We ran HSE06 on Hf3NbAl2 [C2/m] and found that its calculated band-gap energy is 0.00 eV.

When Hf2PdIr [Fm-3m] is calculated with r2SCAN, the mass density is 15.45 g/cm3, the mean distance to the closest neighbouring atom is 2.839 Å, the lattice parameter along the a axis is 6.557 Å and the mean Pd-site bond distance (CN = 8) is 2.839 Å.

When Zr2Ni2GaSb [I-42d] is calculated with r2SCAN, the ΔEf is -0.80 eV/atom.

When MgCdZn2TeS3 [Cm] is calculated with HISS (remark: doubtful: it includes the strain energy of another functional's geometry), the alloy formation enthalpy from the P-42m parent compounds MgCdZn2S4 and MgCdZn2Te4 is 47.49 meV atom⁻¹.

When LaLuNSeF [C2/m] is calculated with HSE06 (remark: doubtful: it includes the strain energy of another functional's geometry), the alloy formation enthalpy from the C2/m parent compounds La2NSeF and Lu2NSeF is 55.43 meV atom⁻¹.

We ran r2SCAN+D3(BJ)-ATM on Sr2ZnO2Br2 [C2/m] and found that its ΔEf is -2.50 eV/atom.

When YAgAl [P-62m] is calculated with SevenNet-0 (machine-learned potential), the bulk modulus K is 72 GPa.

We ran HSE06 on TiZr2MoN4 [P3m1] (in the TiNb2MoN4 lattice) and found that its density of states N(E) averaged over approximately EF ± 0.2 eV is 0.179 states/eV per atom, its spin polarization near EF is -16.91 % and its max. atomic spin moment ms is 0.473 μB.

When Sc2AlGaW2O12 [P-3] is calculated with HSE06, the highest phonon frequency at q = 0 for the cell used in the calculation is 848.5 cm^-1 and the alloy formation enthalpy from the P-31c parent compounds ScAlWO6 and ScGaWO6 is -0.675 meV atom⁻¹.

When Bi3S3O2 [I4/mmm] (ε_biax = +1.6% in the (001) plane) is calculated with LDA, the calculated minimum direct band gap is 0.276 eV.

When Ge2Bi2S5 [P-3m1] is calculated with HSE06, the calculated minimum direct band gap is 1.040 eV.

We ran LDA on GaAlSeS [P3m1] (ε_biax = -2% in the (0001) plane) and found that its calculated band-gap energy is 1.15 eV.

We ran PBEsol on YInGa2N4 [I-4] (ε_biax = -2.4% in the (001) plane) and found that its calculated minimum direct band gap is 1.643 eV.

We ran r2SCAN on BaLaPd2P2 [P-3m1] (3 GPa) and found that its density of states N(E) averaged over approximately EF ± 0.2 eV is 0.245 states/eV per atom.

When β-cristobalite SiO2 [I-42d] (ε_biax = +1.5% in the (110) plane) is calculated with HSE06, the calculated minimum direct band gap is 7.458 eV, the ΔE vs. the undeformed cell is 1.911 meV atom⁻¹ and the mean in-plane stress (negative in compression) is 1.356 GPa. Experiment gives unstrained SiO2 (P42/mnm) an optical gap of 8.75 eV (single crystal, 290 K, optical absorption threshold).

When ZnTe [P6_422] (ε_biax = +1.2% in the (11-20) plane) is calculated with LDA, the calculated band-gap energy is 0.49 eV. Experiment gives unstrained ZnTe (phase not stated) a band gap of 2.26 eV (300 K, direct; zincblende and wurtzite not distinguished).

We ran PBEsol on LaYSbN2 [I4mm] (remark: doubtful: the cell is unstable against strain in DFT) and found that its elastic stiffness coefficient c11 is 37.12 GPa, its elastic stiffness coefficient c12 is 144.2 GPa, its elastic stiffness coefficient c13 is 33.54 GPa, its elastic stiffness coefficient c33 is 55.34 GPa and its elastic stiffness coefficient c44 is 5.75 GPa.

When Sn6S2SeTe3 [C2/m] is calculated with PBEsol, the bulk modulus K is 52 GPa.

We ran RPA@r2SCAN on B2SiGe3P2 [C2] and found that its ΔEf is -0.09 eV/atom.

When LiMn3S4F2 [P-3m1] (+2% [11-20] uniaxial strain) is calculated with HSE06, the calculated band-gap energy is 0.00 eV.

We ran PBEsol on CdGaSbTe [R3m] and found that its bulk modulus K is 46 GPa.

When TiSiC2 [P-4m2] (+1% [001] uniaxial strain) is calculated with GW (G0W0 from PBEsol), the calculated band-gap energy is 0.76 eV.

When HfPt5 [Cmmm] is calculated with r2SCAN, the volume per atom is 15.9 A^3/atom.

We ran PBEsol on In5P2AsBi2 [R3m] (in the In5P2AsSb2 lattice) and found that its frequency of the lowest Γ-point optical mode (negative values denote imaginary frequencies) is 12.76 cm^-1.

When B-V2O5 (+1.5% [001]/[010] shear strain) is calculated with DD-PBE0, the calculated band-gap energy is 2.36 eV. Experimentally, unstrained V2O5 (orthorhombic layered (Pmmn)) has an optical gap of 2.38 eV (optical reflectance).

We ran PBEsol on RuNiP [P-62m] and found that its mass density is 9.181 g/cm3, its mean distance to the closest neighbouring atom is 2.241 Å, its lattice parameter along the a axis is 5.728 Å, its cell parameter along the c axis is 3.643 Å and its mean Ru-site bond distance (CN = 11) is 2.605 Å.

When Mg2Hg4Se5Te [P3m1] is calculated with MGGAC (remark: doubtful: the gap is so narrow that the bands may be inverted), the harmonic average of the effective mass of holes over crystal directions is 0.264 m_0.

When Ca2AsPS6 [R3] (ε_biax = +0.5% in the (0001) plane) is calculated with vdW-DF3-opt2, the volume per atom is 24.1 A^3/atom.

When AlBN2 [P-4m2] (6 GPa) is calculated with SCAN, the volume per atom is 7.8 A^3/atom.

We ran r2SCAN on B7P2As3Sb2 [R3m] (ε_biax = +1.2% in the (11-20) plane) and found that its frequency of the lowest Γ-point optical mode (negative values denote imaginary frequencies) is 65.86 cm^-1.

We ran rMGGAC on In2AlGaS4 [I-42m] (in the In2AlGaSe4 lattice) and found that its calculated band-gap energy is 0.00 eV.

When BaAu2P4 [I4/mmm] is calculated with PBEsol, the frequency of the lowest Γ-point optical mode (negative values denote imaginary frequencies) is 13.29 cm^-1, the phonon resistivity ρph perpendicular to c at T = 300 K is 239.5 μΩ-cm, the phonon-limited electrical resistivity ρc at 300 K is 99.21 μΩ-cm, the electron-phonon mass enhancement parameter λ is 1.304 and the electronic mean free path ℓ at 300 K is 2.801 nm.